r2SCAN+U predicts that Ba1 Co4 O12 Ra3 (No. 25) (remark: the magnetic order is undecided) has a magnetization M of 0.00 μB per atom. r2SCAN gives RbLu2F7 (P63/m) a magnetization M of 0.00 μB per atom. r2SCAN+U predicts that 12R-BaFeO$_{3}$ has a magnetization M of 0.50 μB per atom. When BaFeO3 (cubic perovskite, Pm-3m) is measured, the saturation moment per atom is 0.7 μB (powder, in a saturating field, magnetisation). r2SCAN0 gives BeClF (I-4) a magnetization M of 0.00 μB per atom.